Computed values

Compound; Space group; Case; Functional; Remark; Highest optical phonon frequency at Γ [cm-1]; lab value
InGaPSb; R3m; -1% equibiaxial strain in (0001); PET-OMAD-S (machine-learned potential); without LO-TO splitting; 333; -
Hg2SeTe; P3m1; -; PET-OMat-S (machine-learned potential); without LO-TO splitting; 146; -
cobalt(II) oxide (CoO); P42/mmc; cell parameters taken from PdO; PET-OMat-S (machine-learned potential); without LO-TO splitting; 556; CoO (Fm-3m): highest zone-centre phonon = 336 cm⁻¹ (at room temperature, by infrared reflectivity, on a single crystal)
cubic cadmium fluoride; -; -; PBE; without LO-TO splitting; 287; highest zone-centre phonon = 315 cm⁻¹ (300 K, Raman scattering)